1. Ag2Tl [Cm]: BEEF-vdW E_f 0.12 eV per atom
2. In2Al5As4Bi3 [R3m], +1.6% uniaxial strain along [1-100]: HISS atomic volume 27.9 Å^3/atom
3. cubic double perovskite AlO6Sr2Ta, under 8 GPa pressure: MACE-MPA-0 (machine-learned potential) atomic volume 11.6 Å^3/atom
4. Ag3AuFr4S4 [C2/m]: PBEsol reciprocal of the direction-averaged inverse hole effective mass 0.994 m_e, Hill shear modulus 5.30 GPa, isotropic Young's modulus in the Voigt–Reuss–Hill (VRH) scheme 13.32 GPa, maximum phonon frequency at Γ (simulation cell) 336.1 cm-1, ΔE_mix vs. Cmcm FrAgS and Cmcm FrAuS -1.152 meV atom⁻¹, ν_VRH 0.257
5. Ba2SrRuSe6 [I4/m]: PBEsol D_calc 5.613 g/cm3, mean NN distance 2.701 Å, lattice constant a 6.857 Å, c-axis length 11.79 Å, avg. 1NN shell distance (Se site) 2.532 Å
6. CaTi2Ir2 [I4/mmm]: LDA density of states within about 0.2 eV of the Fermi energy 0.830 states/eV per atom
7. Au2Mo3V3 [R32], in the V3Mo3Ni2 lattice: HSE06 calculated energy gap 0.00 eV
8. TeAsCl [P63mc], +1.2% uniaxial strain along [1-100]: HSE06+D3 lowest ω_opt(Γ) (< 0 if imaginary) 19.75 cm-1
9. VNiPt2 [P4/mmm]: PBEsol density of states within about 0.2 eV of the Fermi energy 1.004 states/eV per atom, mean magnitude of the group velocity on the Fermi surface 2.388 10⁵ m/s, near-EF spin polarization 81.54 %, Hill shear modulus 123.0 GPa, isotropic Young's modulus in the Voigt–Reuss–Hill (VRH) scheme 318.6 GPa, C11 381.3 GPa
10. Cu2MnS4Zr [Fmm2]: PBEsol E_f -0.75 eV per atom
11. Mn2N [P6_3/mmc]: LDA density of states within about 0.2 eV of the Fermi energy 0.854 states/eV per atom
12. ZrPdGe2 [P4/nmm]: LDA calculated energy gap 0.00 eV
13. V2W [I4_1/amd]: AM05 density of states within about 0.4 eV of the Fermi energy 0.655 states/eV per atom
14. S5SeV3 [P3m1]: r2SCAN+D3(BJ)-ATM net spin moment 0.32 Bohr magnetons per atom
15. SeSnTe3Zn2 [Cm]: HSE06 reciprocal of the direction-averaged inverse hole effective mass 0.261 m_e, ΔE_mix vs. P-42m Zn2SnSe4 and P-42m Zn2SnTe4 10.37 meV atom⁻¹
16. η-AuSn4 [Ccce]: optB86b-vdW atomic volume 25.6 Å^3/atom; vs measured: AuSn4 (Aea2): volume = 24.84 Å³/atom (diffraction)